DFT results

TaAlF5 [#71] by mBEEF (remark: doubtful: it includes the strain energy of another functional's geometry) → heat of formation -2.6 eV/atom
Ca2ZnSn [#225] by AM05 → polycrystalline longitudinal elastic wave velocity v_l 4.254 km s⁻¹, transverse sound velocity v_t of the polycrystalline aggregate 2.606 km s⁻¹, Debye temperature from elastic constants 289.8 K
CaNi2Pd2Pb6 [#38] by PET-OMat-S (machine-learned potential) → incompressibility 63 GPa
Zr2MnS4 [Fd-3m], spins ferromagnetic by r²SCAN → average DOS within approximately ±0.4 eV of the Fermi level 0.481 states/eV per atom, spin polarization near the Fermi level -16.34 %, largest on-site spin moment 3.964 μB
LaAu2Cd2 [#139] by AM05 → heat of formation -0.5 eV/atom
LaPdCuZn [#160] by PET-OMat-S (machine-learned potential) → mean atomic volume 20 Å^3/atom
TiFe2B4 [#71] by GGA-PBEsol → mean atomic volume 8 Å^3/atom
La6Sn3O2 [#139], +0.8% (001) biaxial strain by r²SCAN → lattice parameter along the a axis 4.959 Å, lattice parameter c 26.40 Å, crystallographic density D_x 6.247 g/cm³, average nearest-neighbor distance 2.723 Å, min. La–1NN distance 2.434 Å, largest La–ligand distance in the first coordination shell 2.540 Å
C24H20Si [#114], +1% (110) biaxial strain by r²SCAN+D3(BJ) (remark: doubtful: the cell isn't fully relaxed) → mean atomic volume 10 Å^3/atom; vs observed: unstrained C24H20Si (P-421c): volume = 10.29 Å³/atom (293 K, diffraction)
In3P2Sb [I4/mmm] by r²SCAN → mean atomic volume 23 Å^3/atom
Hf10PdPt [#12], cell parameters taken from Ti10PdPt by r²SCAN → average nearest-neighbor distance 2.716 Å, mean distance d_avg of the 14 nearest atoms from the Hf site 2.965 Å
MgInSnSb [P4mm], +0.75% uniaxial strain along [001] by r²SCAN-L (remark: doubtful) → average DOS within approximately ±0.2 eV of the Fermi level 0.386 states/eV per atom, Fermi velocity averaged over the Fermi surface 8.946 10⁵ m/s